| Compound | Symmetry | System | Method | Result | experimental value |
|---|---|---|---|---|---|
| YSn3 | I4/mmm | - | HISS | average DOS within approximately ±0.4 eV of the Fermi level 0.369 states/eV per atom | - |
| common salt (NaCl) | R3m, #160 | +1.5% isotropic strain within the (11-20) plane | PBEsol | volume per atom 29.5 Å³ per atom | unstrained NaCl (Fm-3m): volume 22.43 Å³/atom (diffraction) |
| Nb3Se | Pm-3n, #223 | fixed Nb3Te cell | r2SCAN | calculated band gap 0.00 eV | - |
| ordered K0.5Li0.5Sn2I5 | I422, #97 | - | HSE06@PBE | calculated direct gap Eg,dir 2.142 eV | - |
| PbCo2Fe | Fm-3m, #225 | - | BEEF-vdW | average DOS within approximately ±0.2 eV of the Fermi level 1.035 states/eV per atom; ⟨vF⟩ 2.100 10⁵ m/s; spin polarization near the Fermi level -65.58 %; Hill shear modulus 42.14 GPa; modulus of elasticity (Hill average) 113.9 GPa; elastic stiffness coefficient c11 162.9 GPa | - |
| MgZnLa2In2 | Cmme | - | PET-OMat-S (machine-learned potential) | volume per atom 28.0 Å³ per atom | - |
| H6SeSBr2 | R3m, #160 | -0.5% isotropic strain within the (0001) plane | HSE06+D3 | a-axis lattice constant 5.526 angstrom; length of lattice vector c 18.73 angstrom; D_calc 2.785 g/cm³; mean nearest-neighbour (NN) spacing 1.607 angstrom; smallest first-neighbour distance of bromine 2.226 angstrom; longest Br bond length in the first coordination shell 2.265 angstrom | - |
| HgAg2SbTe4 | I-42m, #121 | - | HSE06 | average DOS within approximately ±0.2 eV of the Fermi level 0.367 states/eV per atom | - |